First-principles data

Calculations on hexagonal CsZnP (P-6m2) ([1-100] axis strained uniaxially by -2.4%) with r²SCAN+D3(BJ) yield a volume per atom of 27 Å³/atom.

With DFT (LDA), we obtain for orthorhombic MnAlGe (Pmmn) (↑↓↑↓ spin order) (remark: doubtful) a volume per atom of 14 Å³/atom. In experiments on MnAlGe (P4/nmm), the volume is 15.15 Å³/atom (diffraction).

Calculations on C5H4N2O3S2 (P-1) with r²SCAN+D3(BJ) yield a volume per atom of 11 Å³/atom. Measurements on it find a volume of 11.38 Å³/atom (293 K, diffraction).

With DFT-PBEsol, we obtain for tetragonal Pt₂Si (under biaxial strain of +2.4% in the (100) plane) a volume per atom of 16 Å³/atom. In experiments on unstrained Pt2Si (I4/mmm), the volume is 15.49 Å³/atom (diffraction).

Calculations on hexagonal CaH₂ (initially P63/mmc) with DFT-r2SCAN yield a volume per atom of 11 Å³/atom. Measurements on CaH2 (Pnma) find a volume of 11.98 Å³/atom (diffraction).

With DFT-r2SCAN, we obtain for orthorhombic IrCu₄Al₇ (Cmm2) (at 16 gigapascals) a volume per atom of 13 Å³/atom.

Calculations on tetragonal HfNb₂N (P4/nmm) with DFT-r2SCAN yield a volume per atom of 15 Å³/atom.

Calculations on cubic In₂MnZnF₆ (Fm-3m) with DFT-PBEsol yield a volume per atom of 14 Å³/atom.

Calculations on tetragonal Fe₅Co₂Pd (I-4m2) (under biaxial strain of +1.5% in the (001) plane) with DFT-PBEsol yield a volume per atom of 12 Å³/atom.

With DFT-PBEsol, we obtain for B2 CoGa (at 10 gigapascals) a volume per atom of 11 Å³/atom. As measured, CoGa (Pm-3m) at ambient pressure has a volume of 11.98 Å³/atom (diffraction).

Calculations on orthorhombic Ni₂AgSn (Ama2) (at 2 gigapascals) with DFT-PBEsol yield a volume per atom of 14 Å³/atom.

Calculations on rhombohedral ordered In₀.₇₅Al₀.₂₅P (R-3m) ([0001] axis strained uniaxially by +3%) with DFT-r2SCAN yield a volume per atom of 20 Å³/atom.